Simulation summary

BiSc3In2N6 (P3m1) was studied in DFT-r2SCAN, where its computed electronic band gap equals 0.88 eV.
Pb7Ge9 (No. 156) was studied in DFT (LDA), where its DOS near E_F (about ±0.4 eV) equals 0.303 states/eV per atom.
Within r²SCAN+D3(BJ)-ATM, Ca2RhCuN (No. 123) is found to have a DOS near E_F (about ±0.2 eV) of 0.393 states/eV per atom.
Within DFT-HSE06, BiTlF6 (No. 148) is found to have a ΔH_f of -2.14 eV/atom.
Within DFT-HSE06, Ta4C3O (No. 221) (remark: doubtful: it includes the strain energy of another functional's geometry) is found to have an energy relative to the composition-weighted average of TaC and TaO in their Fm-3m forms of -51.87 meV atom⁻¹.
MgScPt (No. 63) was studied in PET-OMat-S (machine-learned potential), where its ΔH_f equals -0.88 eV/atom.
Within DFT-HSE06, chalcopyrite MgSiP2 (strained +0.75% in shear between [100] and [001]) is found to have a computed electronic band gap of 1.99 eV. Experimentally, unstrained MgSiP2 (chalcopyrite, I-42d) has a band gap of 2.34 eV (UV-vis-NIR transmittance).
Within DFT-r2SCAN, Ba2Zn4BiP3 (No. 21) is found to have an average distance between P and its 4 nearest neighbours of 2.617 Å.
Within SG4, MoRu3Al2 (P4/mmm) is found to have a ΔH_f of -0.44 eV/atom.
AlPO4 (No. 4) ((001)-plane biaxial strain: -2.4%) was studied in HISS (remark: without LO-TO splitting), where its top zone-centre optical mode equals 1309 1/cm.
Within HISS, Ba2CdCu (No. 160) is found to have a lowest zone-center optical phonon frequency (negative if imaginary) of 40.85 1/cm.
Within DFT-PBEsol, HfSnGe2O8 (No. 47) (remark: doubtful: two programs disagree under PBEsol) is found to have an isotropic average of the lattice thermal conductivity tensor at 300 K of 16.00 W/(m·K) and a directionally averaged lattice thermal conductivity at 300 K without isotope scattering of 16.29 W/(m·K).